Experiment gives unstrained Sb2Te3 (trigonal, quintuple-layer structure, R-3m) a = 4.264, c = 30.458 Å. At the PBE+D3(BJ) level, Sb₂Te₃ (antimony(III) telluride) (space group R-3m) (at a (0001) biaxial strain of -1%) shows a unit-cell parameter a of 4.229 Å and a lattice parameter c of 30.19 Å. At the HSE06@PBE level, the (010) surface of In2AlPAs2 (space group Cm) (8.2 Å film) shows a theoretical bandgap energy of 1.9 eV.